SCAN run on rhombohedral Rh2Pt3 (space group R-3m, No. 166) finished: density of states within about 0.2 eV of the Fermi energy = 1.547 states/eV per atom
LDA run on PdAgGa2 (space group P4/mmm) finished: density of states within about 0.2 eV of the Fermi energy = 0.323 states/eV per atom
optPBE-vdW run on tetragonal V6Ga2C (space group I4/mmm, No. 139) finished: density of states within about 0.2 eV of the Fermi energy = 0.878 states/eV per atom
LDA run on cubic Pd7Cd (space group Fm-3m, No. 225), -2.4% biaxial strain in the (110) plane finished: density of states within about 0.2 eV of the Fermi energy = 1.388 states/eV per atom
r²SCAN+rVV10 run on FeSi (space group Pm-3m), +1.5% biaxial strain in the (111) plane (remark: doubtful: the k-mesh, or the interpolation on it, may be too coarse) finished: density of states within about 0.2 eV of the Fermi energy = 0.262 states/eV per atom, average Fermi velocity = 1.460 10⁵ m/s
HLE17 run on tetragonal Ti2TaSn (space group P4_2/mmc, No. 131), +2% biaxial strain in the (001) plane, other dimensions held finished: density of states within about 0.2 eV of the Fermi energy = 1.878 states/eV per atom
HSE06 run on hexagonal TiC (space group P-6m2, No. 187), on the lattice of WC finished: density of states within about 0.2 eV of the Fermi energy = 0.125 states/eV per atom
r²SCAN+rVV10 run on HfGaIr2 (space group Fm-3m), on the lattice of HfMnIr2 finished: density of states within about 0.2 eV of the Fermi energy = 0.993 states/eV per atom, average Fermi velocity = 2.728 10⁵ m/s
rev-vdW-DF2 run on trigonal BAl3N3Sb (space group P3m1, No. 156) finished: density of states within about 0.2 eV of the Fermi energy = 0.208 states/eV per atom
LDA run on cubic UCr2 (space group Fd-3m, No. 227) finished: density of states within about 0.2 eV of the Fermi energy = 1.595 states/eV per atom
HSE06 run on trigonal TiHfTaSe6 (space group P3m1, No. 156) finished: density of states within about 0.2 eV of the Fermi energy = 0.276 states/eV per atom
v2-sregTM run on orthorhombic BaPbBi2 (space group Cmcm, No. 63) finished: density of states within about 0.2 eV of the Fermi energy = 0.411 states/eV per atom
HSE06 run on YAs (space group Pm-3m), on the lattice of YSb finished: density of states within about 0.2 eV of the Fermi energy = 0.247 states/eV per atom
PBEsol run on tetragonal Eu2Zn7Al (space group P-4m2, No. 115) (remark: doubtful) finished: density of states within about 0.2 eV of the Fermi energy = 1.168 states/eV per atom, spin polarisation of the electronic states near the Fermi level = 55.08 %
r²SCAN run on AgCo8 (space group I4/mmm) finished: density of states within about 0.2 eV of the Fermi energy = 0.656 states/eV per atom, spin polarisation of the electronic states near the Fermi level = -61.55 %, highest spin magnetic moment among all atomic sites = 1.854 Bohr magnetons
PBEsol run on cubic Nb6CoPt (space group Pm-3, No. 200) finished: density of states within about 0.2 eV of the Fermi energy = 1.017 states/eV per atom, spin polarisation of the electronic states near the Fermi level = 10.33 %, highest spin magnetic moment among all atomic sites = 0.546 Bohr magnetons
vdW-DF-cx run on cubic MgCoIrSn (space group F-43m, No. 216), +3% biaxial strain in the (110) plane finished: density of states within about 0.2 eV of the Fermi energy = 0.499 states/eV per atom, average Fermi velocity = 3.716 10⁵ m/s, spin polarisation of the electronic states near the Fermi level = 28.33 %, highest spin magnetic moment among all atomic sites = 0.321 Bohr magnetons
BLYP run on trigonal Nb2C (space group P-3m1, No. 164), +1.2% shear strain between [1-100] and [11-20] finished: density of states within about 0.2 eV of the Fermi energy = 0.505 states/eV per atom, average Fermi velocity = 2.827 10⁵ m/s
LDA run on Ti4AlC2N3 (space group R3m) finished: density of states within about 0.2 eV of the Fermi energy = 0.306 states/eV per atom
PBEsol run on Zr2SiC (space group P63/mmc), on the lattice of Nb2SiC finished: density of states within about 0.2 eV of the Fermi energy = 0.343 states/eV per atom
PBEsol run on tetragonal Au8In (space group I4/mmm, No. 139), -1.5% uniaxial strain along [110] (remark: doubtful) finished: density of states within about 0.2 eV of the Fermi energy = 0.327 states/eV per atom
r²SCAN run on tetragonal Ti4CrC2N3 (space group I4mm, No. 107) (remark: not the ground state) finished: density of states within about 0.2 eV of the Fermi energy = 0.435 states/eV per atom, spin polarisation of the electronic states near the Fermi level = 26.07 %, highest spin magnetic moment among all atomic sites = 2.112 Bohr magnetons
PBEsol run on cubic Sn2C (space group Fm-3m, No. 225) finished: density of states within about 0.2 eV of the Fermi energy = 0.283 states/eV per atom, average Fermi velocity = 7.549 10⁵ m/s
r²SCAN run on tetragonal MnCo2In3 (space group P4/mmm, No. 123) finished: density of states within about 0.2 eV of the Fermi energy = 0.684 states/eV per atom, spin polarisation of the electronic states near the Fermi level = -51.55 %, Hill shear modulus = 43.88 GPa, E_Hill = 110.8 GPa, elastic stiffness coefficient c11 = 119.2 GPa, elastic stiffness coefficient c12 = 69.13 GPa
HSE06 run on rhombohedral Al2W3 (space group R-3m, No. 166) finished: density of states within about 0.2 eV of the Fermi energy = 0.273 states/eV per atom
r²SCAN run on MnCo3 (space group P-6m2) finished: density of states within about 0.2 eV of the Fermi energy = 0.858 states/eV per atom, average Fermi velocity = 2.720 10⁵ m/s, spin polarisation of the electronic states near the Fermi level = -66.30 %, highest spin magnetic moment among all atomic sites = 3.504 Bohr magnetons [lab value: Co0.75Mn0.25 (alloy, Fm-3m): ordered moment 0.6 μB (for Co, average moment)]
r²SCAN run on orthorhombic Sn3Ge2 (space group Imm2, No. 44), -0.5% uniaxial strain along [001] finished: density of states within about 0.2 eV of the Fermi energy = 0.056 states/eV per atom, energy difference ΔE with respect to the unstrained lattice = 0.159 meV atom⁻¹, tension-positive uniaxial stress = -0.294 GPa
PBEsol run on tetragonal Y5CoHg4 (space group P4/mmm, No. 123), at 1 GPa finished: density of states within about 0.2 eV of the Fermi energy = 0.886 states/eV per atom, spin polarisation of the electronic states near the Fermi level = -4.74 %, highest spin magnetic moment among all atomic sites = 0.920 Bohr magnetons
LDA run on trigonal Mn2Fe3Al4 (space group P-3m1, No. 164), at 4 GPa finished: density of states within about 0.2 eV of the Fermi energy = 0.929 states/eV per atom, spin polarisation of the electronic states near the Fermi level = -18.69 %, highest spin magnetic moment among all atomic sites = 1.397 Bohr magnetons
PBEsol+U run on BaYMn2O6 (space group P4/mmm) finished: density of states within about 0.2 eV of the Fermi energy = 0.153 states/eV per atom, spin polarisation of the electronic states near the Fermi level = 49.92 %, highest spin magnetic moment among all atomic sites = 2.716 Bohr magnetons
LDA run on orthorhombic Co4V2Si3Ge (space group Amm2, No. 38) finished: density of states within about 0.2 eV of the Fermi energy = 0.898 states/eV per atom, highest spin magnetic moment among all atomic sites = 0.001 Bohr magnetons, spin polarisation of the electronic states near the Fermi level = 17.95 %
PBEsol run on tetragonal BaZnSb2 (space group I4/mmm, No. 139) finished: density of states within about 0.2 eV of the Fermi energy = 0.198 states/eV per atom